Benchmark for C26H10N4 (P-1)

Volume: calculated: r2SCAN+rVV10 10.73 Å³/atom; DFT (LDA) 10.06 Å³/atom; PET-OMat-S+D3(BJ) (machine-learned potential) 10.68 Å³/atom | expt.: 12.45 Å³/atom (100 K, diffraction)